{"compound": "BaO4Y2", "space_group": "Pnma", "method": "r2SCAN meta-GGA", "r2SCAN phonon thermal conductivity in the a direction at 300 K from Boltzmann transport theory [W m-1 K-1]": 3.99, "phonon thermal conductivity along b at 300 K from r²SCAN Boltzmann transport calculations [W m-1 K-1]": 8.65, "r2SCAN BTE lattice thermal conductivity along c at 300 K [W m-1 K-1]": 3.39, "thermal-conductivity-weighted median phonon mean free path at 300 K from r2SCAN BTE calculations [nm]": 31.1, "directionally averaged lattice thermal conductivity κl at 300 K for a monoisotopic composition (Peierls–Boltzmann equation, r2SCAN) [W m-1 K-1]": 5.36, "four-phonon scattering fraction for heat-carrying modes at 300 K from the Boltzmann transport equation with r2SCAN [%]": 4.7, "observed": "thermal conductivity = 3.9 W/(m K) (polycrystal, 88% dense, 298 K, laser flash with Neumann-Kopp heat capacity)"}
{"compound": "SrAuSi3", "space_group": "I4mm", "method": "r2SCAN meta-GGA", "E_form [eV per atom]": -0.38}
{"compound": "YMo2SbO9", "space_group": "C2/c", "system": "(010) surface", "method": "r2SCAN+rVV10", "valence band maximum below the vacuum level [eV]": 6.58}
{"compound": "famatinite-type Cu3SbSe4", "method": "r2SCAN meta-GGA", "atomic volume [Å3/atom]": 22.6, "observed": "volume = 22.59 Å³/atom (diffraction)"}
{"compound": "O6PbTi2", "space_group": "P-31m", "method": "B3LYP, of the electrons alone, at long wavelengths", "birefringence Δn": 0.144, "refraction index": 2.477}
{"compound": "Cd4Te2SeS", "space_group": "I-4", "method": "r2SCAN+rVV10", "bulk elastic modulus [GPa]": 50}
{"compound": "Sb4Te3", "space_group": "R-3m", "system": "gap: HSE06, wavelength: 193, period: 100, width: 30, height: 150", "method": "Meep, on r2SCAN", "polarization extinction ratio (PER) of the wire grid at 193 nm [dB]": 14.6, "193 nm transmittance as a wire-grid polarizer [%]": 25}
{"compound": "Dy3Ge4Sm2", "space_group": "P21/c", "method": "r2SCAN meta-GGA", "E_form [eV per atom]": -1.01}